Computed values

Calculations on Pt₂TaS₄Se₂ in P3̄m1 with PBE+D3(BJ) yield a lattice constant a of 3.549 Å and a lattice constant c of 15.78 Å. Calculations on Se incorporated on the P sublattice (SeP) in Nb₃CP₂ in R32 (substitution level 1/8) with DFT (PBEsol) (remark: doubtful) yield a density of states within about 0.4 eV of the Fermi level of 0.528 states/eV per atom. Calculations on Ge substituting for Si (site 2 of 2) in α-Si3N4 in P31c (1 in 12) with HSE06@PBE yield a theoretical widest gap near the Fermi level of 5.810 eV and a theoretical gap between filled and empty levels of 5.810 eV. As measured, undoped Si3N4 (P31c) has an optical gap of 5.6 eV (powder, diffuse reflectance edge). Calculations on the (11-20) surface of ScGaN2 in P3m1 (8.4 Å film) with HSE03 yield a theoretical band gap of 2.6 eV.